Calculated properties

formula	space group	system	experiment	theory	remark	result
ZrTaC	R3m	-	-	DFT-HSE06	-	θ<sub>D</sub> from the mean sound velocity 289.9 K
hcp zinc	#194	relaxed from hcp	volume = 15.21 Å³/atom (diffraction)	HISS	-	mean atomic volume 15 Å³/atom
tetragonal Ga1 Lu1 N1 Y2	#123	in the Y<sub>2</sub>ScGaN lattice	-	OFR2	-	density of electronic states g(E) within roughly 0.2 eV on either side of the Fermi level 0.369 states/eV per atom
trigonal C5 Mo1 Nb1 W3	#156	-	-	DFT-PBEsol	without LO-TO splitting	maximum zone-center phonon frequency (no LO-TO splitting) 738 cm⁻¹
tetragonal Ag1 Co1 Sn4	#123	-	-	DFT-r2SCAN	-	lowest zone-center optical phonon frequency (negative if imaginary) 55.22 cm⁻¹
ScAuAg	P4/mmm	-	-	DFT-PBEsol	-	density of electronic states g(E) within roughly 0.4 eV on either side of the Fermi level 0.373 states/eV per atom
orthorhombic As2 Ga2 In3 P3	#44	-	-	MACE-MPA-0+D3(BJ) (machine-learned potential)	-	mean atomic volume 25 Å³/atom
tetragonal Al5 Pd1 Y1	#123	in the YNiAl<sub>5</sub> lattice	-	vdW-DF-cx	-	density of electronic states g(E) within roughly 0.2 eV on either side of the Fermi level 0.295 states/eV per atom